Calculated properties

compound & symmetry & system & experiment & functional & remark & result \\
\hline
thallium arsenic selenide (Tl$_3$AsSe$_3$) & R3m & in the unit cell of Tl$_3$AsS$_3$ & unstrained Tl3AsSe3 (R3m): band gap = 1.3 eV & HSEsol & - & calculated smallest direct gap 0.778 eV \\
Ge$_2$Si$_3$ & C2/m & - & - & HSE06 hybrid DFT & - & calculated smallest direct gap 1.434 eV \\
In$_4$S$_3$Te$_3$ & C2/m & - & - & r2SCAN+rVV10 & - & density 5.598 g/cm³; mean distance to the nearest neighbour 2.667 Å; lattice constant a 19.98 Å; lattice constant b 3.965 Å; lattice constant c 7.063 Å; β of the conventional cell 95.95 ° \\
alpha-silicon nitride & P31c & -0.8% axial strain in the [11$\bar{2}$0] direction & unstrained Si3N4 (P31c): volume = 10.49 Å³/atom (diffraction) & DFT (PBE) & - & volume 10.6 Å³ per atom \\
2H-tungsten disulfide & P6$_3$/mmc & - & band gap = 1.3 eV (approximate) & GW (G0W0 from PBE) & - & calculated band gap 1.47 eV \\
SnGe$_2$SeTe$_2$ & Imm2 & +3.6% biaxial strain parallel to (001), zero out-of-plane strain & - & DFT (PBE) & doubtful: the gap is so narrow that the bands may be crossed or inverted & calculated smallest direct gap 0.135 eV \\
FePt2Cu & P4/mmm & - & - & DFT (PBE) & not the ground state & density of states within about 0.2 eV of the Fermi level 0.739 states/eV per atom; mean Fermi velocity 3.709 10⁵ m/s; spin polarisation near the Fermi level -58.74 %; largest spin moment on one atom 3.082 μB \\
calcite-type GaBO3 & R-3c & - & - & r2SCAN meta-GGA & - & calculated band gap 4.98 eV \\